Sc3IrC4 (C2/m): theory against experiment

Volume: calculated: DFT-r2SCAN 11.61 Å³/atom; DFT-PBE 11.7 Å³/atom | measured: 11.57 Å³/atom (diffraction)